Simulation summary

Ca4HgSe5 [R3m, #160] by HSE06 -> computed Eg 1.33 eV
AgK2S4V [Fddd, #70] by r²SCAN -> volume 26.3 Å^3/atom; vs measured: volume 26.18 Å³/atom (diffraction)
Zr4AlSnC2 [P-6m2] by r²SCAN -> computed Eg 0.00 eV
FeMn2Si [F-43m, #216] by PBEsol -> bulk modulus 267 GPa
calcium monoaluminate [P2_1/c, #14] by SCAN -> density ρ 3.03 g/cm^3; vs measured: density 2945 kg/m³, or 2.945 g/cm³ (X-ray)
FeY [R-3m, #166], compare: elements by BEEF-vdW -> BEEF-vdW formation energy 0.007 eV atom⁻¹, BEEF-vdW ensemble standard deviation of the formation energy 0.124 eV atom⁻¹
O7Rb2Te3 [P-1, #2] by G0W0@r²SCAN -> computed G0W0 band gap 5.27 eV
CN3Zr4 [R-3m, #166], (01-18) surface by r²SCAN -> WF 2.38 eV
Bi8Ir7O32Sc [P1, #1] by r²SCANh -> density ρ 9.75 g/cm^3, E_compound − E_competing phases 51 meV per atom
Al8NSb7 [F-43m, #216] by r²SCAN -> bulk modulus 58 GPa
GaZn [Cmcm, #63], B_i center by r²SCAN -> binding energy Eb of one inserted B atom -1.83 eV, V(host + one B atom) − V(host) 15.2 Å^3, change in total cell magnetisation on addition of one boron atom 0.00 μ_B
GeI4Mn [C2/m, #12] by r²SCAN+rVV10 -> interlayer sliding barrier 1.12 meV/Å^2
ordered Mg0.75Cd0.25Se [Pmn2_1, #31], (120) surface by r²SCAN -> surface formation energy 0.45 J m⁻²
ThSc2Co [Pnma] by r²SCAN+rVV10 -> volume 22.2 Å^3/atom
Ga2AlN3 [Imm2] by HSE06 -> computed minimum direct band gap 3.81 eV; vs measured: Ga2AlN3 (alloy, P63mc): band gap 4.09 eV (film, photoluminescence peak)
Ba3H5I [Cmcm, #63] by r²SCAN+rVV10 -> formation enthalpy -0.93 eV atom⁻¹